First-principles data

Crystal & Space group & Case & Theory & Remark & Result & measured \\
\hline
WSSe & P$\bar{6}$m2 & neutral sulfur vacancy defect (site 1 of 2), periodic cell with 48 atoms & PBE0@PBE & - & calculated widest band gap in the vicinity of the Fermi level 1.488 eV; calculated gap between the highest occupied and lowest unoccupied levels 1.488 eV & WSSe (P3m1): optical gap = 1.84 eV (film, 1 layer, photoluminescence band centre) \\
ordered Ga$_{0.5}$Al$_{0.5}$N & Cm & - & LDA & - & calculated widest band gap in the vicinity of the Fermi level 3.126 eV; calculated gap between the highest occupied and lowest unoccupied levels 3.126 eV & - \\
SnSe$_2$ & - & neutral tin vacancy defect in a sheet, periodic cell with 36 atoms & HSE06 & doubtful & calculated widest band gap in the vicinity of the Fermi level 0.354 eV & - \\
ScIn$_2$Al$_2$N$_5$ & R3m & cadmium replacing aluminum (site 1 of 2), 16.7% Cd-doped & PBEsol & doubtful: the moment doesn't fit the electron count, so bands are partly filled on this k-mesh & calculated widest band gap in the vicinity of the Fermi level 1.148 eV; calculated gap between the highest occupied and lowest unoccupied levels 0.000 eV & - \\
InGaS3 & R32 & - & PW91 & doubtful: the k-points may have missed a band edge, or a crossing of bands & calculated widest band gap in the vicinity of the Fermi level 0.255 eV; calculated gap between the highest occupied and lowest unoccupied levels 0.255 eV & InGaS3 (P61): band gap = 2.73 eV (imaging spectroscopic ellipsometry) \\
MgZn$_2$O$_3$ & I$\bar{4}$m2 & neutral oxygen vacancy defect (next to 4 Zn), 30-atom supercell at -2.4% (001) epitaxial strain & PBE & - & calculated widest band gap in the vicinity of the Fermi level 2.354 eV; calculated gap between the highest occupied and lowest unoccupied levels 2.354 eV & MgZn2O3 (alloy, P63mc): band gap = 3.99 eV (film, optical transmission) \\
InPS$_4$ & I$\bar{4}$ & neutral indium vacancy defect, periodic cell with 30 atoms & HSE06@PBE & - & calculated widest band gap in the vicinity of the Fermi level 1.873 eV; calculated gap between the highest occupied and lowest unoccupied levels 0.826 eV & undoped InPS4 (I-4): band gap = 3.44 eV \\
Al$_{2}$GaInSb$_{4}$ & P-4m2 & Ge$_{\mathrm{Sb}}$ (next to 2 Al and 2 In), 12.5% Ge & PBE & - & calculated widest band gap in the vicinity of the Fermi level 0.202 eV; calculated gap between the highest occupied and lowest unoccupied levels 0.000 eV & - \\
Lu$_3$GaO$_6$ & R$\bar{3}$ & neutral gallium vacancy defect (site 2 of 2), periodic cell with 40 atoms & PBE & - & calculated widest band gap in the vicinity of the Fermi level 3.833 eV; calculated gap between the highest occupied and lowest unoccupied levels 0.000 eV & - \\
ordered Ga$_{0.5}$Al$_{0.5}$As & P3m1 & titanium replacing gallium (site 3 of 3), 1 out of 9 & PBEsol & doubtful & calculated widest band gap in the vicinity of the Fermi level 0.416 eV & - \\
ordered Zr$_{0.25}$Ti$_{0.75}$O$_2$ & Pm & neutral oxygen vacancy defect (site 8 of 8), periodic cell with 24 atoms & HSEsol & - & calculated widest band gap in the vicinity of the Fermi level 3.368 eV; calculated gap between the highest occupied and lowest unoccupied levels 1.320 eV & - \\
AlBN$_2$ & P3m1 & - & HSE06@PBE & - & calculated widest band gap in the vicinity of the Fermi level 5.567 eV; calculated gap between the highest occupied and lowest unoccupied levels 5.567 eV & - \\
HfSiO$_4$ & Pmn2$_1$ & neutral oxygen self-interstitial, periodic cell with 48 atoms & PBEsol & - & calculated widest band gap in the vicinity of the Fermi level 2.794 eV; calculated gap between the highest occupied and lowest unoccupied levels 2.794 eV & undoped HfSiO4 (amorphous): band gap = 6.0 eV \\
GeSi5 & I-4m2 & - & LDA & - & calculated widest band gap in the vicinity of the Fermi level 0.499 eV; calculated gap between the highest occupied and lowest unoccupied levels 0.499 eV & - \\
YInScAlO$_6$ & R3 & tin replacing aluminum, 1 out of 4 & r2SCAN+D3(BJ) & - & calculated widest band gap in the vicinity of the Fermi level 3.516 eV; calculated gap between the highest occupied and lowest unoccupied levels 0.000 eV & - \\
Y$_2$TaNbO$_8$ & C2 & neutral oxygen vacancy defect (site 2 of 4), periodic cell with 24 atoms & HSE06@PBE & - & calculated widest band gap in the vicinity of the Fermi level 3.329 eV; calculated gap between the highest occupied and lowest unoccupied levels 1.969 eV & - \\
NaLiCr$_2$F$_8$ & Immm & - & HSE06 & - & calculated widest band gap in the vicinity of the Fermi level 5.044 eV; calculated gap between the highest occupied and lowest unoccupied levels 5.044 eV; maximum atom-resolved spin moment 2.392 Bohr magnetons & - \\
LiFeTiO4 & C2 & neutral O interstitial, 28-atom cell & PBE0 & - & calculated widest band gap in the vicinity of the Fermi level 4.095 eV; calculated gap between the highest occupied and lowest unoccupied levels 4.095 eV; net spin magnetisation per cell 0.000 Bohr magnetons; maximum atom-resolved spin moment 4.129 Bohr magnetons & - \\
alpha-Si$_3$N$_4$ & - & cerium replacing silicon (site 2 of 2), 1 out of 12 & PBEsol & - & calculated widest band gap in the vicinity of the Fermi level 1.959 eV; calculated gap between the highest occupied and lowest unoccupied levels 1.959 eV & undoped Si3N4 (P31c): optical gap = 5.6 eV (powder, diffuse reflectance edge) \\
ordered Si$_{0.5}$Ge$_{0.5}$ & Amm2 & neutral silicon on the germanium site (next to 1 Ge and 3 Si), -1.2% biaxial strain in the (100) plane (cubic {110}), 32-atom supercell & HSE06@PBE & - & calculated widest band gap in the vicinity of the Fermi level 0.922 eV; calculated gap between the highest occupied and lowest unoccupied levels 0.922 eV & Si0.5Ge0.5 (alloy, amorphous): optical gap = 1.43 eV (film, hydrogenated a-Si,Ge:H, about 50 at.% Ge, magnetron sputtered, Tauc plot) \\
ZrTiO4 & Pmc21 & - & B3LYP & - & calculated widest band gap in the vicinity of the Fermi level 4.613 eV; calculated gap between the highest occupied and lowest unoccupied levels 4.613 eV & ZrTiO4 (alloy, Pbcn): band gap = 3.65 eV (diffuse reflectance at room temperature) \\
Ge5Si & P3m1 & - & HSE06 & - & calculated widest band gap in the vicinity of the Fermi level 0.603 eV; calculated gap between the highest occupied and lowest unoccupied levels 0.603 eV & - \\
ZnBi2Se4 & - & sheet & HSE06 & - & calculated widest band gap in the vicinity of the Fermi level 1.338 eV; calculated gap between the highest occupied and lowest unoccupied levels 1.338 eV & - \\
ordered K$_{0.5}$Na$_{0.5}$I & R$\bar{3}$m & neutral potassium on the sodium site, periodic cell with 28 atoms & HSE06@PBE & - & calculated widest band gap in the vicinity of the Fermi level 4.807 eV; calculated gap between the highest occupied and lowest unoccupied levels 4.807 eV & - \\
Ga$_2$AlAs$_3$ & Cm & zinc replacing gallium, 1 out of 10 & PBE+D3(BJ) & - & calculated widest band gap in the vicinity of the Fermi level 0.632 eV; calculated gap between the highest occupied and lowest unoccupied levels 0.000 eV & - \\
ordered WS$_{1.75}$Se$_{0.25}$ & P3m1 & neutral sulfur self-interstitial, periodic cell with 48 atoms & optB88-vdW & - & calculated widest band gap in the vicinity of the Fermi level 0.523 eV; calculated gap between the highest occupied and lowest unoccupied levels 0.523 eV & - \\
TaSbO$_5$ & Pm & neutral oxygen vacancy defect (next to 2 Sb and 1 Ta), periodic cell with 28 atoms & LDA & - & calculated widest band gap in the vicinity of the Fermi level 0.733 eV; calculated gap between the highest occupied and lowest unoccupied levels 0.733 eV & - \\
SnSSe & P3m1 & chlorine replacing sulfur (site 2 of 3), 1 out of 12 & r2SCAN+D3(BJ) & - & calculated widest band gap in the vicinity of the Fermi level 0.573 eV; calculated gap between the highest occupied and lowest unoccupied levels 0.000 eV & SnSSe (alloy, P-3m1): band gap = 1.59 eV (nanostructure, diffuse reflectance) \\
Si6Ge5C & Cm & - & LAK & - & calculated widest band gap in the vicinity of the Fermi level 0.776 eV; calculated gap between the highest occupied and lowest unoccupied levels 0.776 eV & - \\
GaF3 & R-3c & - & PBE & - & calculated widest band gap in the vicinity of the Fermi level 4.619 eV; calculated gap between the highest occupied and lowest unoccupied levels 4.619 eV & band gap = 9.8 eV \\
Zn2SeTe & R3m & - & HSE06@PBE & - & calculated widest band gap in the vicinity of the Fermi level 1.537 eV; calculated gap between the highest occupied and lowest unoccupied levels 1.537 eV & ZnSe0.5Te0.5 (alloy, F-43m): band gap = 2.12 eV \\
Rb$_2$SnF$_6$ & P$\bar{3}$ & - & HSE06@PBE & - & calculated widest band gap in the vicinity of the Fermi level 7.594 eV; calculated gap between the highest occupied and lowest unoccupied levels 7.594 eV & - \\